Simulation summary

At the HSE12 level, a (001) slab of Ni$_{3}$La$_{2}$Si$_{2}$ (space group C2/m) (11.9 Å slab) shows a work function Φ of 3.59 eV.
At the r2SCAN level, a (001) slab of Ti$_{6}$CO$_{2}$ (space group Pnnm) (17.8 Å slab) shows an average distance from each atom to its closest neighbor of 2.065 angstrom, a slab thickness d between the centres of the outermost atoms of 16.32 angstrom and a separation of the closest pair of atoms of 1.948 angstrom.
At the r2SCAN+D3(BJ) level, a neutral Zn monovacancy in ordered Zr$_{0.5}$Ti$_{0.5}$Zn$_{2}$ (space group F$\bar{4}$3m) (24 atoms/cell) shows a DOS within ~0.4 eV of E$_{F}$ of 0.455 states/eV per atom, a spin polarisation in the vicinity of the Fermi level of 5.78 % and a largest atomic spin magnetic moment of 1.472 μB.
At the r2SCAN+rVV10 level, CoIr$_{3}$La$_{2}$Si$_{4}$ (space group P$\bar{4}$m2) shows a DOS within ~0.4 eV of E$_{F}$ of 0.450 states/eV per atom.
At the r2SCAN+SOC level, a (110) slab of Ga$_{2}$Ba$_{3}$ (space group C2/c) (18.4 Å slab) (remark: doubtful: it includes the strain energy of another functional's geometry) shows a surface formation energy of 0.41 J/m².
At the optB88-vdW level, a (001) slab of In$_{2}$RhLa (space group Cmcm) (4.0 Å slab) (remark: doubtful: it includes the strain energy of another functional's geometry) shows a surface formation energy of 1.20 J/m².
According to LDA, a (10$\bar{1}$0) slab of Bi$_{2}$GaHf$_{6}$ (space group P$\bar{6}$2m) (19.7 Å slab) has a calculated E$_{gap}$ of 0.00 eV.
According to r2SCAN+D3(BJ), 2H-AlCuO$_{2}$ (space group P6$_{3}$/mmc) has a mean atomic volume of 9.8 A^3/atom. When AlCuO2 (P63/mmc) is measured, the volume is 9.99 Å³/atom (diffraction).
At the PBEsol level, a Mn-on-Co substitution in CoIr$_{2}$ (space group C2/m) (25% Mn doping) shows a cell parameter a of 9.623 angstrom, a unit-cell parameter b of 2.681 angstrom, a c of 6.231 angstrom, an average bond length at the dopant site (12 nearest neighbors) of 2.621 angstrom and a relative variation of the volume per atom of 0.169 %.
At the PBEsol level, a Co-on-B substitution in SrB$_{2}$PtO$_{6}$ (space group R$\bar{3}$) (1 out of 8) (remark: doubtful: two programs disagree under PBEsol) shows a substitution energy of 5.17 eV.
According to rev-vdW-DF2, a (11$\bar{2}$0) slab of In$_{3}$Se (space group R$\bar{3}$m) (3.9 Å slab) (remark: doubtful: it includes the strain energy of another functional's geometry) has a surface formation energy of 0.44 J/m².
According to r2SCAN, a (100) slab of TiCdNa$_{2}$O$_{4}$ (space group I$\bar{4}$) (10.2 Å slab) has an ionization potential (IP) of 6.20 eV.